DFT (PBE) gives Ca4SO3 in Pm-3m, no. 221 a volume of 16.8 Å³ per atom.
DFT (r2SCAN) gives TaWN in P3m1, no. 156 a volume of 12.8 Å³ per atom.
DFT (r2SCAN) predicts that Ir3Pt in P-6m2, no. 187 has a volume of 14.5 Å³ per atom.
DFT (PBE) gives rocksalt YSe a volume of 24.0 Å³ per atom. As measured, YSe (Fm-3m) has a volume of 23.19 Å³/atom (diffraction).
DFT (r2SCAN) gives rocksalt YS in Fm-3m, no. 225 (at 0.5 GPa) a volume of 21.0 Å³ per atom. Experiment gives YS (Fm-3m) at ambient pressure a volume of 20.65 Å³/atom (diffraction).
DFT (PBE) gives TiP in P63/mmc, no. 194 a volume of 15.9 Å³ per atom.
PET-MAD-S 1.6 (machine-learned potential) predicts that HfZr2CN2 in P3m1, no. 156 has a volume of 12.3 Å³ per atom.
GFN1-xTB (tight binding) gives wurtzite InN (+2.4% isotropic strain within the (0001) plane) a volume of 17.9 Å³ per atom. As measured, unstrained InN (P63mc) has a volume of 15.39 Å³/atom (diffraction).